When ordered Ba0.5Sr0.5O2 (P4/mmm) is calculated with r2SCAN+rVV10, the cell volume per atom is 15.1 Å³/atom.
When Zn2TeS (P-4m2) is calculated with r2SCAN+rVV10, the cell volume per atom is 23.5 Å³/atom.
When Zr7Ti (P-6m2) is calculated with r²SCAN, the cell volume per atom is 22.8 Å³/atom.
We ran HSE06 on tetragonal TlF (P4/nmm) and found that its cell volume per atom is 24.1 Å³/atom. Experiment gives TlF (P4/nmm) a volume of 21.91 Å³/atom (diffraction).
When PaRu2Si2 (I4/mmm) is calculated with r²SCAN, the cell volume per atom is 16.4 Å³/atom.
We ran PBE on tetradymite Bi2Te2S and found that its cell volume per atom is 34.2 Å³/atom. In the lab, it shows a volume of 32.48 Å³/atom (diffraction).
When Y3RhAl5 (R3m) is calculated with r²SCAN, the cell volume per atom is 19.5 Å³/atom.
We ran r2SCANh on Li7N2Cl (Cmmm) and found that its cell volume per atom is 11.6 Å³/atom.
We ran r²SCAN on LuRuCdH6 (F-43m) and found that its cell volume per atom is 9.0 Å³/atom.
When Rb4TeO5 (I4) is calculated with r2SCANh, the cell volume per atom is 20.3 Å³/atom.
When LiCaYF6 (C2/c) is calculated with r²SCAN, the cell volume per atom is 12.6 Å³/atom.
We ran r2SCAN+U on TbMnWO6 (P1) and found that its cell volume per atom is 12.4 Å³/atom.
We ran PBE on KZnSb (P63/mmc) and found that its cell volume per atom is 32.4 Å³/atom. In the lab, KZnSb (P63/mmc) shows a volume of 31.24 Å³/atom (diffraction).
We ran r²SCAN on Li3SbSe3 (R3c) and found that its cell volume per atom is 23.0 Å³/atom.
We ran PBE on CsFeF3 (P63/mmc) and found that its cell volume per atom is 19.0 Å³/atom.
When LaRhPtGeSi (P4/nmm) is calculated with r²SCAN, the cell volume per atom is 18.4 Å³/atom.
When Hf3Ir2Pt7 (P4/mmm) is calculated with r²SCAN, the cell volume per atom is 15.9 Å³/atom.
When Si3ON3H (P21) is calculated with r²SCAN, the cell volume per atom is 11.8 Å³/atom.
When KNaMg2F6 (Fm-3m) is calculated with r2SCAN+U, the cell volume per atom is 12.2 Å³/atom.
We ran r2SCAN+D4 on GeSb4Se4 (P-3m1) and found that its cell volume per atom is 27.5 Å³/atom.
When Na2Fe(CO3)2 (R-3) is calculated with r²SCAN, the cell volume per atom is 10.5 Å³/atom.
We ran r²SCAN on RbAgSe (P4/nmm) and found that its cell volume per atom is 28.3 Å³/atom.
We ran PBE on Ti3Pt3Al2 (P63/mcm) and found that its cell volume per atom is 16.1 Å³/atom.
We ran r²SCAN on Ca2Ni3Si6 (Cmmm) and found that its cell volume per atom is 15.5 Å³/atom.
We ran PBE on SrCaSn (P-62m) and found that its cell volume per atom is 35.5 Å³/atom. Experiment gives SrCaSn (Pnma) a volume of 35.12 Å³/atom (diffraction).
When Cs2Co2O5 (P21) is calculated with r2SCAN+U, the cell volume per atom is 21.2 Å³/atom.
When MnS3 (R-3) is calculated with PBE, the cell volume per atom is 19.4 Å³/atom.
When CdPbPo2 (P3m1) is calculated with r2SCAN+rVV10, the cell volume per atom is 37.7 Å³/atom.
We ran r²SCAN on Ca2CoGaO5 (C2) and found that its cell volume per atom is 11.8 Å³/atom.
We ran r²SCAN on RhH2 (Pnnm) and found that its cell volume per atom is 7.3 Å³/atom.
We ran r²SCAN on TlPb3Se4 (Pm-3m) and found that its cell volume per atom is 29.0 Å³/atom.
When TlYSe2 (P-3m1) is calculated with HSE06, the cell volume per atom is 29.6 Å³/atom.